Calculated properties

1. GaS (gallium(II) sulfide) (space group R-3m): r²SCAN+rVV10 lattice thermal conductivity along the a axis at 300 K from the Boltzmann transport equation with r2SCAN 33.02 W m-1 K-1, b-axis κl at T = 300 K obtained by solving the BTE with the r²SCAN functional 33.02 W m-1 K-1, c-axis phonon thermal conductivity κph at T = 300 K (Boltzmann transport equation, r²SCAN meta-GGA) 2.70 W m-1 K-1, phonon MFP at 50% of cumulative κL at 300 K from the Boltzmann transport equation with r2SCAN 97.5 nm, mean κ_lat at 300 K with no phonon–isotope scattering (r2SCAN phonon BTE) 24.09 W m-1 K-1, Γ_4ph/Γ_total of heat-carrying phonons at 300 K (r2SCAN, BTE) 10.8 % [measured: GaS (P63/mmc): thermal conductivity = 10 W/(m K) (single crystal, in the basal plane, 295 K, steady-state heat flow)]
2. BiInS3 (space group P21/m): r²SCAN+rVV10 lattice thermal conductivity along the a axis at 300 K from the Boltzmann transport equation with r2SCAN 1.33 W m-1 K-1, b-axis κl at T = 300 K obtained by solving the BTE with the r²SCAN functional 2.37 W m-1 K-1, c-axis phonon thermal conductivity κph at T = 300 K (Boltzmann transport equation, r²SCAN meta-GGA) 1.54 W m-1 K-1, phonon MFP at 50% of cumulative κL at 300 K from the Boltzmann transport equation with r2SCAN 24.0 nm, mean κ_lat at 300 K with no phonon–isotope scattering (r2SCAN phonon BTE) 1.74 W m-1 K-1, Γ_4ph/Γ_total of heat-carrying phonons at 300 K (r2SCAN, BTE) 9.0 %
3. Y2Bi2O7 (space group P21): r2SCAN meta-GGA lattice thermal conductivity along the a axis at 300 K from the Boltzmann transport equation with r2SCAN 1.02 W m-1 K-1, b-axis κl at T = 300 K obtained by solving the BTE with the r²SCAN functional 1.15 W m-1 K-1, c-axis phonon thermal conductivity κph at T = 300 K (Boltzmann transport equation, r²SCAN meta-GGA) 0.95 W m-1 K-1, phonon MFP at 50% of cumulative κL at 300 K from the Boltzmann transport equation with r2SCAN 8.3 nm, mean κ_lat at 300 K with no phonon–isotope scattering (r2SCAN phonon BTE) 1.04 W m-1 K-1, Γ_4ph/Γ_total of heat-carrying phonons at 300 K (r2SCAN, BTE) 18.9 %
4. BBeGaO4 (space group I-4): r2SCAN meta-GGA lattice thermal conductivity along the a axis at 300 K from the Boltzmann transport equation with r2SCAN 47.42 W m-1 K-1, b-axis κl at T = 300 K obtained by solving the BTE with the r²SCAN functional 47.42 W m-1 K-1, c-axis phonon thermal conductivity κph at T = 300 K (Boltzmann transport equation, r²SCAN meta-GGA) 46.01 W m-1 K-1, phonon MFP at 50% of cumulative κL at 300 K from the Boltzmann transport equation with r2SCAN 219.8 nm, mean κ_lat at 300 K with no phonon–isotope scattering (r2SCAN phonon BTE) 48.49 W m-1 K-1, Γ_4ph/Γ_total of heat-carrying phonons at 300 K (r2SCAN, BTE) 2.1 %
5. ZnSb2 (space group Pbca): r2SCAN meta-GGA lattice thermal conductivity along the a axis at 300 K from the Boltzmann transport equation with r2SCAN 5.02 W m-1 K-1, b-axis κl at T = 300 K obtained by solving the BTE with the r²SCAN functional 5.92 W m-1 K-1, c-axis phonon thermal conductivity κph at T = 300 K (Boltzmann transport equation, r²SCAN meta-GGA) 8.39 W m-1 K-1, phonon MFP at 50% of cumulative κL at 300 K from the Boltzmann transport equation with r2SCAN 156.1 nm, mean κ_lat at 300 K with no phonon–isotope scattering (r2SCAN phonon BTE) 6.59 W m-1 K-1, Γ_4ph/Γ_total of heat-carrying phonons at 300 K (r2SCAN, BTE) 10.3 %
6. SrMgO2 (space group Pnma): r2SCAN meta-GGA lattice thermal conductivity along the a axis at 300 K from the Boltzmann transport equation with r2SCAN 6.82 W m-1 K-1, b-axis κl at T = 300 K obtained by solving the BTE with the r²SCAN functional 9.31 W m-1 K-1, c-axis phonon thermal conductivity κph at T = 300 K (Boltzmann transport equation, r²SCAN meta-GGA) 4.66 W m-1 K-1, phonon MFP at 50% of cumulative κL at 300 K from the Boltzmann transport equation with r2SCAN 22.6 nm, mean κ_lat at 300 K with no phonon–isotope scattering (r2SCAN phonon BTE) 6.99 W m-1 K-1, Γ_4ph/Γ_total of heat-carrying phonons at 300 K (r2SCAN, BTE) 4.7 %
7. S2Sc2Te (space group Immm): r²SCAN+rVV10 lattice thermal conductivity along the a axis at 300 K from the Boltzmann transport equation with r2SCAN 6.55 W m-1 K-1, b-axis κl at T = 300 K obtained by solving the BTE with the r²SCAN functional 7.85 W m-1 K-1, c-axis phonon thermal conductivity κph at T = 300 K (Boltzmann transport equation, r²SCAN meta-GGA) 4.46 W m-1 K-1, phonon MFP at 50% of cumulative κL at 300 K from the Boltzmann transport equation with r2SCAN 23.0 nm, mean κ_lat at 300 K with no phonon–isotope scattering (r2SCAN phonon BTE) 6.36 W m-1 K-1, Γ_4ph/Γ_total of heat-carrying phonons at 300 K (r2SCAN, BTE) 18.1 %
8. In2S2Se (space group I41md): r²SCAN+rVV10 lattice thermal conductivity along the a axis at 300 K from the Boltzmann transport equation with r2SCAN 1.45 W m-1 K-1, b-axis κl at T = 300 K obtained by solving the BTE with the r²SCAN functional 1.45 W m-1 K-1, c-axis phonon thermal conductivity κph at T = 300 K (Boltzmann transport equation, r²SCAN meta-GGA) 1.28 W m-1 K-1, phonon MFP at 50% of cumulative κL at 300 K from the Boltzmann transport equation with r2SCAN 18.5 nm, mean κ_lat at 300 K with no phonon–isotope scattering (r2SCAN phonon BTE) 1.40 W m-1 K-1, Γ_4ph/Γ_total of heat-carrying phonons at 300 K (r2SCAN, BTE) 33.9 %
9. AsIn3Se3 (space group Cm): r²SCAN+rVV10 lattice thermal conductivity along the a axis at 300 K from the Boltzmann transport equation with r2SCAN 1.88 W m-1 K-1, b-axis κl at T = 300 K obtained by solving the BTE with the r²SCAN functional 3.46 W m-1 K-1, c-axis phonon thermal conductivity κph at T = 300 K (Boltzmann transport equation, r²SCAN meta-GGA) 1.72 W m-1 K-1, phonon MFP at 50% of cumulative κL at 300 K from the Boltzmann transport equation with r2SCAN 21.5 nm, mean κ_lat at 300 K with no phonon–isotope scattering (r2SCAN phonon BTE) 2.35 W m-1 K-1, Γ_4ph/Γ_total of heat-carrying phonons at 300 K (r2SCAN, BTE) 34.1 %
10. Bi2CaMg2 (space group P-3m1): r²SCAN+rVV10 lattice thermal conductivity along the a axis at 300 K from the Boltzmann transport equation with r2SCAN 5.06 W m-1 K-1, b-axis κl at T = 300 K obtained by solving the BTE with the r²SCAN functional 5.06 W m-1 K-1, c-axis phonon thermal conductivity κph at T = 300 K (Boltzmann transport equation, r²SCAN meta-GGA) 5.12 W m-1 K-1, phonon MFP at 50% of cumulative κL at 300 K from the Boltzmann transport equation with r2SCAN 63.7 nm, mean κ_lat at 300 K with no phonon–isotope scattering (r2SCAN phonon BTE) 5.11 W m-1 K-1, Γ_4ph/Γ_total of heat-carrying phonons at 300 K (r2SCAN, BTE) 12.0 % [measured: thermal conductivity = 2.91 W/(m K) (polycrystal, 295 K, less the electrons' part, measured total less Wiedemann-Franz electronic part), thermal conductivity = 2.9 W/(m K) (polycrystal, 302 K, less the electrons' part)]
11. NaO2Ta (space group P21/m): r2SCAN meta-GGA lattice thermal conductivity along the a axis at 300 K from the Boltzmann transport equation with r2SCAN 18.33 W m-1 K-1, b-axis κl at T = 300 K obtained by solving the BTE with the r²SCAN functional 27.97 W m-1 K-1, c-axis phonon thermal conductivity κph at T = 300 K (Boltzmann transport equation, r²SCAN meta-GGA) 6.46 W m-1 K-1, phonon MFP at 50% of cumulative κL at 300 K from the Boltzmann transport equation with r2SCAN 44.8 nm, mean κ_lat at 300 K with no phonon–isotope scattering (r2SCAN phonon BTE) 17.33 W m-1 K-1, Γ_4ph/Γ_total of heat-carrying phonons at 300 K (r2SCAN, BTE) 4.0 %
12. SnGeS2 (space group P21/m): r²SCAN+rVV10 lattice thermal conductivity along the a axis at 300 K from the Boltzmann transport equation with r2SCAN 1.18 W m-1 K-1, b-axis κl at T = 300 K obtained by solving the BTE with the r²SCAN functional 4.64 W m-1 K-1, c-axis phonon thermal conductivity κph at T = 300 K (Boltzmann transport equation, r²SCAN meta-GGA) 1.33 W m-1 K-1, phonon MFP at 50% of cumulative κL at 300 K from the Boltzmann transport equation with r2SCAN 13.6 nm, mean κ_lat at 300 K with no phonon–isotope scattering (r2SCAN phonon BTE) 2.43 W m-1 K-1, Γ_4ph/Γ_total of heat-carrying phonons at 300 K (r2SCAN, BTE) 8.5 %